First-principles data

Formula; Space group; Method; N(E) within ~0.2 eV of EF [states/eV per atom]; Spin polarisation near the Fermi level [%]; Largest atomic spin magnetic moment [μ_B]; MAE (positive for easy axis) [meV atom⁻¹]; MCA energy density (+ easy axis, − easy plane) [MJ/m³]; μ_orb of the most magnetic element [μ_B]; observed
D019 Fe3Ge; P63/mmc; PBEsol; 0.721; -27.84; 2.079; -0.010; -0.140; 0.050; ordered moment 2 μB (hexagonal kagome, Mn3Sn type, for Fe)